Formula & Symmetry & Case & Method & Remark & Result & expt. \\
\hline
CuGaO$_4$Sn$_2$ & C2/m, monoclinic & ε = +3% along [001], all other strain components zero & optB88-vdW & - & theoretical band gap 1.28 eV & - \\
AlCu$_2$La & R-3m, rhombohedral & - & r2SCAN & - & lowest optical phonon at the zone centre (negative if imaginary) 96.76 cm⁻¹ & - \\
ZrCu2Ga2 & I4/mmm & - & LDA & - & density of states within about 0.2 eV of the Fermi level 0.421 states/eV per atom & - \\
Ta3Pt & Pm-3n & - & PET-MAD-S 1.6 (machine-learned potential) & - & energy of formation -0.36 eV per atom & - \\
La2P & I41/amd & - & r2SCAN & - & resistivity from phonons at 300 K (in the basal plane) 61.30 μΩ cm; resistivity from phonons at 300 K (along c) 75.45 μΩ cm; electron-phonon coupling constant λ 0.530; electrons' mean free path at 300 K 2.967 nm & - \\
I$_6$RbSbZn & P312, trigonal & - & SCAN+rVV10 & doubtful & hole mass (harmonic mean over directions) 2.859 m_e & - \\
rhombohedral V₂GaC & #160 & - & LAK & - & density of states within about 0.2 eV of the Fermi level 0.522 states/eV per atom; mean Fermi velocity 3.324 10⁵ m/s & - \\
N$_2$SiSr & Cmce, orthorhombic & in the unit cell of BaSiN$_2$ & HSE06 & - & theoretical smallest direct gap 3.435 eV & unstrained N2SiSr (P21/c): optical gap 4.2 eV (roughly, at an unstated temperature) \\
IrRh$_7$ & Fm-3m, cubic & - & HISS & - & theoretical band gap 0.00 eV & - \\
Cs$_2$O$_2$S$_2$W & C2/c, monoclinic & biaxial ε$_∥$ = -1.5%, (001) plane & PBEsol & - & static permittivity 6.2 & - \\
AlIrOsZr & F-43m, cubic & - & vdW-DF & - & volume 16.4 Å³ per atom & - \\
Nb2GaAl3 & R-3m & - & r²SCAN+SOC & - & density of states within about 0.2 eV of the Fermi level 0.541 states/eV per atom & - \\
MgLaAgAu & R3m & - & PET-MAD-S 1.6 (machine-learned potential) & - & elastic constant C44 24.82 GPa; Poisson's ratio (Hill average) 0.346; longitudinal speed of sound in a polycrystal 3.453 km/s; transverse speed of sound in a polycrystal 1.673 km/s; elastic Debye temperature 195.5 K & - \\
VCo3S4 & P-43m & - & LDA & - & volume 15.6 Å³ per atom & - \\
C$_3$Si$_4$Sn$_3$ & R3m, rhombohedral & - & HISS & - & density of states within about 0.2 eV of the Fermi level 0.102 states/eV per atom & - \\
Ge$_3$Sn & R-3m, rhombohedral & - & LDA & - & density of states within about 0.2 eV of the Fermi level 0.064 states/eV per atom & - \\
Cs$_2$F$_6$NaRh & Fm-3m, cubic & biaxial ε$_∥$ = +1.5%, (001) plane & PBEsol & - & energy relative to the unstrained cell 1.479 meV/atom; mean in-plane stress, positive in tension 0.920 GPa & - \\
Mg2SiO4 & Imma & - & r2SCAN & - & energy of formation -2.92 eV per atom & Mg2SiO4 (Pnma): formation enthalpy -2174 kJ/mol, or -3.2189 eV/atom (298 K) \\
Cu$_2$GaInSe$_4$ & I-4, tetragonal & under uniaxial strain of +1% in the [110] direction & r²SCAN+D3(BJ)-ATM & - & theoretical smallest direct gap 0.337 eV & - \\
PdPt$_6$Ti & P4/mmm, tetragonal & under 10 GPa & PBEsol & - & density of states within about 0.2 eV of the Fermi level 0.871 states/eV per atom & - \\
AlGaNa$_2$O$_4$ & I-4, tetragonal & - & PBEsol & - & shear modulus (Hill average) 34.77 GPa; Young's modulus (Hill average) 90.49 GPa; elastic constant C11 155.3 GPa; elastic constant C12 46.31 GPa; elastic constant C13 67.03 GPa & - \\
Cd$_3$Hg$_2$SeTe$_4$ & R3m, rhombohedral & biaxial ε$_∥$ = -1.6%, (10-10) plane & Stillinger-Weber (force field) & without LO-TO splitting & top optical phonon 238 cm⁻¹ & - \\
BN$_3$Ti$_4$ & Pm-3m, cubic & - & LAK & - & energy of formation -1.53 eV per atom & - \\
Ag$_2$RuSc$_3$ & P4/mmm, tetragonal & under uniaxial strain of +2% in the [001] direction & HSE06 & - & theoretical band gap 0.00 eV & - \\